First-principles data

Compound, Symmetry, Case, Method, Remark, Result, measured
monoclinic V2Se5, P21/m, -, HSE06+D3(BJ), -, net magnetization 0.20 μB/atom, -
La4O4TeS, Cmmm, -, DFT-r2SCAN, -, ΔHf -3.33 eV/atom, -
trigonal Mg3Cd3Se5Te, P3m1, uniaxial strain ε = -0.8% along [0001], DFT-PBEsol, -, lowest zone-center optical phonon frequency (negative if imaginary) 21.32 1/cm, -
rhombohedral Au2SnSb, R-3m, -, optB88-vdW, -, lowest zone-center optical phonon frequency (negative if imaginary) 74.93 1/cm, -
triclinic CaMgTl2Br5Cl, P1, -, MACE-MPA-0 (machine-learned potential), -, mean atomic volume 32.2 A^3/atom, -
orthorhombic BaSr2S3, Immm, -, SevenNet-l3i5 (machine-learned potential), -, ΔHf -1.97 eV/atom, -
CuAu, P6/mmm, -, DFT-HSE06, -, ΔHf 0.12 eV/atom, "CuAu (P4/mmm): formation enthalpy -18 kJ/mol (at 320 K, by liquid tin solution calorimetry)"
tetragonal BaAlIn3, I4mm, using the BaMgIn3 cell parameters, DFT-PBEsol, -, "N(E) within ~0.2 eV of EF 0.369 states/eV per atom; unscreened plasma energy averaged over polarisation directions 4.196 eV; unscreened plasma energy in the basal plane 4.695 eV; orientationally averaged ρλ figure of merit 23.38 10⁻¹⁶ Ω m²; in-plane ρ0 × λ (⊥ c) 19.53 10⁻¹⁶ Ω m²; bulk resistivity × MFP, c direction 38.58 10⁻¹⁶ Ω m²", -
orthorhombic Sc4As3S, Cmmm, -, MACE-MPA-0 (machine-learned potential), without LO-TO splitting, highest phonon wavenumber at q = 0 (without LO–TO splitting) 262 1/cm, -
trigonal Ge2In2STe4, P-3m1, -, DFT (LDA), -, calculated VBM–CBM gap 0.00 eV, -
monoclinic HfSnO4, C2/c, -, SevenNet-l3i5 (machine-learned potential), -, mean atomic volume 11.7 A^3/atom, -
tetragonal LaSc2Si3, P4/mmm, -, DFT-PBEsol, -, ΔHf -0.58 eV/atom, -